Computed values

When TiSb (P63/mmc) is measured, the formation enthalpy is -127 kJ/mol (give or take 0.025, at 298 K, by direct synthesis calorimetry).
Q: What does DFT (PBE) give for TiSb in Fm-3m?
A: The formation energy per atom is -0.31 eV per atom.